Computed values

ThSi2-type barium digermanide; r2SCAN-L; volume 28.3 Å3/atom; vs experimental value: volume = 27.76 Å³/atom (diffraction)